GGA-PBEsol gives Pb5Si6 in No. 15 (at 6 GPa) a volume of 21.6 Å³/atom. GGA-PBE predicts that SnTiWTe6 in No. 8 has a volume of 29.4 Å³/atom. GGA-PBEsol predicts that In3Ga2AlAs6 in No. 115 (+3.6% uniaxial strain along [100], other dimensions held) has a mean distance to the nearest neighbour of 2.538 Å, a shortest distance from As to its first shell of neighbours of 2.492 Å and a longest distance from As to its first shell of neighbours of 2.655 Å. PBE+D3 gives MgZn2Te3 in No. 44 a formation energy of -0.55 eV/atom. RPBE gives ordered Cd0.25Hg0.25Zn0.5Se in No. 156 (-1% biaxial strain in the (11-20) plane) an energy relative to the unstrained cell of 1.183 meV/atom and a mean in-plane stress, positive in tension of -0.672 GPa. GGA-PBEsol gives La2CoZrO6 in No. 123 (remark: doubtful) a magnetic moment of 0.04 μB/atom. PBE+D3(BJ) gives PbGeP2 in R3m a volume of 27.0 Å³/atom. GGA-PBEsol predicts that TiCoPtAl in No. 99 (remark: doubtful) has a Drude plasma energy (along c) of 2.481 eV and a resistivity times mean free path, ρλ (along c) of 32.17 10⁻¹⁶ Ω m². AM05 gives Sc12MnCoTe4 in P-62m (at 6 GPa) a density of states within about 0.4 eV of the Fermi level of 0.960 states/eV per atom. PBE+D3(BJ) predicts that InB6Sb7 in Fmm2 has a formation energy of 0.89 eV/atom. revPBE predicts that Ba2TiTaO6 in No. 123 (+0.8% uniaxial strain along [001]) has a volume of 13.9 Å³/atom. In experiments on unstrained CdS (wurtzite, P63mc), the band gap is 2.5 eV (bulk). HSE06@PBE predicts that CdS in No. 186 (on the lattice of CdSe) has a theoretical band gap of 1.76 eV. GFN1-xTB (tight binding) gives ordered PbSe0.5Te0.5 in No. 99 (-1% uniaxial strain along [001]) an energy relative to the unstrained cell of 0.556 meV/atom and a uniaxial stress, positive in tension of -0.666 GPa. GGA-PBEsol predicts that ordered Nb0.5Ta0.5TiSi2 in No. 47 (at 16 GPa) has a density of states within about 0.2 eV of the Fermi level of 0.495 states/eV per atom. PBE+U gives LiCr3Ag4O8 in R-3m a lattice constant a of 6.187 Å and a lattice constant c of 16.89 Å. PET-MAD-S 1.6 (machine-learned potential) gives YAgZnP2 in P3m1 a volume of 19.4 Å³/atom. PET-MAD-S 1.6 (machine-learned potential) gives GeSiAs2O in No. 9 (-3.6% biaxial strain in the (100) plane) an energy relative to the unstrained cell of 10.11 meV/atom and a mean in-plane stress, positive in tension of -2.376 GPa. GGA-PBEsol gives ordered Cd0.5Zn0.5Sc2O4 in No. 216 (remark: doubtful) a hole mass (harmonic mean over directions) of 0.909 m_e. PBE+D3(BJ) gives HfSnVTe6 in No. 156 a density of 7.380 g/cm³, a mean distance to the nearest neighbour of 2.839 Å, a lattice constant a of 3.905 Å, a lattice constant c of 18.97 Å and a mean distance from the Sn site to its 6 nearest neighbours of 2.913 Å. In experiments on PbSnO3 (Fd-3m), the band gap is 2.8 eV (powder, UV-vis diffuse reflectance). DFT-LDA gives PbSnO3 in No. 99 a theoretical band gap of 0.96 eV. GGA-PBEsol predicts that L12 TaCo3 (+3% biaxial strain in the (111) plane, other dimensions held) has a mean distance to the nearest neighbour of 2.562 Å, a shortest distance from Co to its first shell of neighbours of 2.562 Å and a longest distance from Co to its first shell of neighbours of 2.613 Å. PET-OMAD-S (machine-learned potential) predicts that ordered Ga0.5Al0.5N in No. 216 has an energy relative to the P-4m2 order of 3.763 meV/atom. PET-MAD-S 1.6 (machine-learned potential) predicts that SrTaNO2 in Pmc21 has a bulk modulus of 148 GPa. GGA-PBEsol predicts that TiNbCo4 in Pmma has a volume of 12.0 Å³/atom.